Crystal, Symmetry, Theory, Cell volume per atom [Å³/atom], expt.
GeS₃Zn, "Cm, No. 8", r²SCAN+D4, 21.2, -
intermetallic ZrRhSn, "F4̄3m, No. 216", DFT-r2SCAN, 21.2, -
Zr₂TiCl₆ (zirconium titanium chloride), "P6₃/m, No. 176", r²SCAN+U+rVV10, 21.2, -
Ag2NiGeO4, P2/m, r²SCAN+U, 11.9, -
LiTi₅N₆ (lithium titanium nitride), "C2/m, No. 12", DFT-PBEsol, 9.1, -
RbBaSb (rubidium barium antimonide), "P6₃/mmc, No. 194", r²SCAN+rVV10, 39.6, -
SrNbO₃ (strontium niobium oxide), "Imma, No. 74", DFT-r2SCAN, 13.1, SrNbO3 (Pnma): volume = 13.07 Å³/atom (diffraction)
AuIrS2, R-3m, DFT-HSE06, 19.2, -
Be2PoTe, P3m1, r²SCAN+rVV10, 23.7, -
NiPtO3, C2/m, r²SCAN+U, 11.6, -
BiF₄Ge₂H₁₂N₃PbTe₄, "R3m, No. 160", optB86b-vdW, 16.1, -
Zn₂BiSb₃ (zinc bismuth antimonide), "P2₁2₁2₁, No. 19", r²SCAN+rVV10, 31.6, -
AsBa₂Sb₃, "Pm, No. 6", r²SCAN+rVV10, 33.8, -
Li₂PtSi₃ (lithium platinum silicide), "P6₃/mmc, No. 194", DFT-r2SCAN, 14.4, -
CaB6, Pm-3m, DFT-r2SCAN, 10.1, volume = 10.17 Å³/atom (diffraction)
SrTi₂SnO₆ (strontium titanium tin oxide), "I4mm, No. 107", DFT-r2SCAN, 12.8, -